Computed values

Task: estimate the PBEsol result for InAl$_4$AsSb$_4$ in R3m, No. 160.
Answer: average volume per atom 29 Å^3/atom

Q: What does PET-OMAD-S (machine-learned potential) give for HfGeS in P4/nmm, No. 129?
A: The average volume per atom is 17 Å^3/atom.
Experimentally, it has a volume of 17.25 Å³/atom (diffraction).

Q: What does GFN1-xTB (tight binding) give for ordered Ge$_{0.5}$Si$_{0.5}$C in P$\bar{6}$m2, No. 187 (at 3 GPa)?
A: The average volume per atom is 16 Å^3/atom.

Task: estimate the PBEsol result for Al6P5As in P3m1 (at 1.5 GPa).
Answer: average volume per atom 21 Å^3/atom

Q: What does PBEsol give for ordered MgS$_{0.5}$Te$_{0.5}$ in R3m, No. 160?
A: The average volume per atom is 28 Å^3/atom.

Q: What does r²SCAN+SOC give for TiVW$_6$ in P4/mmm, No. 123?
A: The average volume per atom is 15 Å^3/atom.

Task: estimate the HSE06 result for MgInCu$_4$ in F$\bar{4}$3m, No. 216.
Answer: average volume per atom 15 Å^3/atom

Task: estimate the AM05 result for SnSi2Ge3 in P3m1 (-1.5% biaxial strain in the (0001) plane).
Answer: average volume per atom 23 Å^3/atom

Q: What does AM05 give for antiperovskite Mn$_4$N (at 3 GPa) (remark: doubtful)?
A: The average volume per atom is 10 Å^3/atom.
Experimentally, Mn4N (Pm-3m) at ambient pressure has a volume of 11.57 Å³/atom (diffraction).

Q: What does r²SCAN0 give for CuZnHgBTe4 in I-4?
A: The average volume per atom is 26 Å^3/atom.

Q: What does r2SCAN give for SrCaMgPAs in Cmc2$_1$, No. 36 (at 1.5 GPa)?
A: The average volume per atom is 25 Å^3/atom.

Q: What does r2SCAN give for cubic perovskite SrFeO$_3$ in Pm$\bar{3}$m, No. 221?
A: The average volume per atom is 11 Å^3/atom.

Task: estimate the PBEsol result for SrPt$_2$ZnIn in I$\bar{4}$m2, No. 119.
Answer: average volume per atom 21 Å^3/atom

Q: What does LDA give for PdAl in R$\bar{3}$m, No. 166?
A: The average volume per atom is 14 Å^3/atom.

Task: estimate the optB88-vdW result for Sr$_5$OSe$_4$ in I4/mmm, No. 139 (at 1 GPa).
Answer: average volume per atom 28 Å^3/atom

Task: estimate the PBEsol result for Au$_3$O$_2$ in R$\bar{3}$m, No. 166.
Answer: average volume per atom 16 Å^3/atom

Task: estimate the HSE06 result for NiAlGa in Amm2, No. 38.
Answer: average volume per atom 15 Å^3/atom

Q: What does MACE-MPA-0 (machine-learned potential) give for ordered PbGe$_{0.5}$Sn$_{0.5}$ in Pmm2, No. 25?
A: The average volume per atom is 36 Å^3/atom.

Q: What does HSE06 give for Ga$_5$N$_2$P$_3$ in Imm2, No. 44?
A: The average volume per atom is 16 Å^3/atom.

Task: estimate the r2SCAN result for BeZn$_2$O$_3$ in Imm2, No. 44.
Answer: average volume per atom 10 Å^3/atom

Task: estimate the PBEsol result for AlAsSiO in P4/nmm, No. 129.
Answer: average volume per atom 16 Å^3/atom

Q: What does SevenNet-0 (machine-learned potential) give for Ag2POF5 in Imm2?
A: The average volume per atom is 17 Å^3/atom.

Task: estimate the r²SCAN+D4 result for Ag$_2$CdSiS$_4$ in Pmn2$_1$, No. 31 (+1.6% biaxial strain in the (010) plane).
Answer: average volume per atom 22 Å^3/atom

Q: What does HSE06 give for ZrAuCuAl in F$\bar{4}$3m, No. 216?
A: The average volume per atom is 17 Å^3/atom.